Calculated properties

## triclinic K4PbO4 (space group P-1)
HSE06@PBE results
theoretical min. direct gap: 3.285 eV

## rhombohedral Ba3Al3SiGe2 (space group R32), +1.5% (0001) biaxial strain
DFT (PBE) results
a-axis length: 7.681 Å
length of lattice vector c: 15.40 Å
density ρ: 4.219 g/cm³
average distance from each atom to its closest neighbor: 2.900 Å
min. Si–1NN distance: 2.526 Å
largest Si–ligand distance in the first coordination shell: 2.526 Å

## monoclinic Mg2CdSnO4 (space group Pm)
SevenNet-0+D3(BJ) (machine-learned potential) results
lowest ω_opt(Γ) (< 0 if imaginary): 80.97 cm⁻¹

## ScCu2GaO4 (space group P-31m)
MACE-MPA-0 (machine-learned potential) results
cell volume per atom: 12.3 Å³ per atom

## CdHgSTe (space group P3m1)
PET-OMat-S (machine-learned potential) results
remark: without LO-TO splitting
top zone-centre optical mode: 241 cm⁻¹

## half-Heusler TaFeSb (space group F-43m)
GW (G0W0@PBE) results
theoretical band gap: 0.58 eV
measured: band gap 0.53 eV (room-temperature FTIR reflectance)

## tetragonal HfZrO4 (HZO) (space group P-4m2), at p = 3 GPa
DFT (PBEsol) results
change in cell volume: -1.491 %

## BiSbSeTe2 (space group Cm), +1.5% biaxial strain in the (001) plane
r2SCAN+D3(BJ) results
largest Te–ligand distance in the first coordination shell: 3.211 Å
strain component in the direction normal to (001): -1.051 %

## rhombohedral MgCdSn2O6 (space group R3)
PW91 results
mh* (harmonic average over directions): 2.360 m_0

## monoclinic TaVO5 (space group Pm)
DFT (PBE) results
density ρ: 5.734 g/cm³
average distance from each atom to its closest neighbor: 1.828 Å
a-axis length: 3.839 Å
b: 3.679 Å
length of lattice vector c: 6.583 Å
β (conventional cell): 103.7 °

## orthorhombic TiCoCu2 (space group Pmmm)
PW91 results
remark: doubtful: the average over energy may be far from the value at the Fermi level itself, and can even change the other way
density of states N(E) averaged over approximately EF ± 0.2 eV: 0.625 states/eV per atom

## tetragonal YAg2B2C (space group I4/mmm)
DFT (PBEsol) results
heat of formation: -0.11 eV per atom